Simulation summary

- intermetallic TiNi₂Al₉ (P-1): PET-OMat-S (machine-learned potential) Debye temperature from elastic constants 471.9 K
- titanium iridium germanide TiIrGe (P-6m2): GGA-PBEsol Debye temperature from elastic constants 364.6 K [experiment: TiIrGe (Pnma): Debye temperature 399 K (polycrystal, calorimetric, T^3 term of low-temperature specific heat)]
- hafnium niobium molybdenum carbide Hf₄NbMoC₆ (C2/m): MACE-MPA-0 (machine-learned potential) Debye temperature from elastic constants 598.1 K
- ZrTaO4F (P2221): SevenNet-l3i5 (machine-learned potential) Debye temperature from elastic constants 432.2 K
- calcium selenide Ca₆Se₅ (C2/m): MACE-MPA-0+D3(BJ) (machine-learned potential) Debye temperature from elastic constants 317.3 K
- lutetium titanium nitride LuTiN₂ (R-3m): GGA-PBEsol Debye temperature from elastic constants 637.5 K
- lithium barium titanium oxide Li₂BaTiO₄ (I-42m): GGA-PBEsol Debye temperature from elastic constants 395.9 K
- intermetallic TiNi₂ (Cmcm): MACE-MPA-0 (machine-learned potential) Debye temperature from elastic constants 396.8 K
- strontium aluminum sulfide SrAl₂S₄ (I422): r²SCAN Debye temperature from elastic constants 352.7 K
- CdAl₄P₄S (R3m): GGA-PBEsol Debye temperature from elastic constants 435.1 K
- RbK2Ag3Sb2 (R-3m): PET-MAD-S 1.6 (machine-learned potential) Debye temperature from elastic constants 152.8 K
- CsYSe2 (R-3m): GGA-PBEsol Debye temperature from elastic constants 225.1 K
- BeGa₂SiN₄ (I-42m): GGA-PBEsol Debye temperature from elastic constants 792.7 K
- Sr₄OSe₃ (R-3m): GGA-PBEsol Debye temperature from elastic constants 253.4 K
- silver indium tin telluride AgInSnTe₄ (I-4): LDA Debye temperature from elastic constants 171.1 K
- Ag₃VSSe₃ (R3m): GGA-PBEsol Debye temperature from elastic constants 162.4 K
- ZnAlSbTe (R3m): GGA-PBEsol Debye temperature from elastic constants 250.4 K
- intermetallic Sc₄Zr₂Pd₅Pt (C2/m): PET-OMat-S (machine-learned potential) Debye temperature from elastic constants 269.5 K
- intermetallic WAl (P4/nmm): GGA-PBEsol Debye temperature from elastic constants 423.0 K
- strontium lithium sulfide SrLi₂S₂ (P-3m1): LDA Debye temperature from elastic constants 431.2 K
- intermetallic MgHfAgZn (F-43m): BEEF-vdW Debye temperature from elastic constants 266.2 K
- CdScGaSe₂Te₂ (C2): GGA-PBEsol Debye temperature from elastic constants 145.7 K
- cesium barium cadmium oxide Cs₂BaCd₂O₄ (C2/m): GGA-PBEsol Debye temperature from elastic constants 213.5 K
- intermetallic TiTaNb (P3m1): GGA-PBEsol Debye temperature from elastic constants 283.8 K [experiment: TiTaNb (alloy, Im-3m): Debye temperature 222 K (calorimetric, T³ term of normal-state heat capacity)]
- hafnium niobium molybdenum carbide HfNbMo₂C₄ (Cmmm): GGA-PBEsol Debye temperature from elastic constants 676.3 K
- intermetallic VMo₃ (P4/mmm): HSE Debye temperature from elastic constants 481.9 K
- Sb₄Te₄SeS₃ (P1): PET-OMAD-S+D3(BJ) (machine-learned potential) Debye temperature from elastic constants 189.7 K
- Ca2ZnO3 (Cc): GGA-PBEsol Debye temperature from elastic constants 308.3 K
- ScNi4Ga (Cmmm): GGA-PBEsol Debye temperature from elastic constants 457.3 K
- Cu2CdGeS2Se2 (Fmm2): CAM-B3LYP Debye temperature from elastic constants 290.1 K
- ordered ZnS₀.₂Te₀.₈ (I-4m2): GGA-PBEsol Debye temperature from elastic constants 239.5 K
- InGa₂NSb₂ (Cm): GGA-PBEsol Debye temperature from elastic constants 252.0 K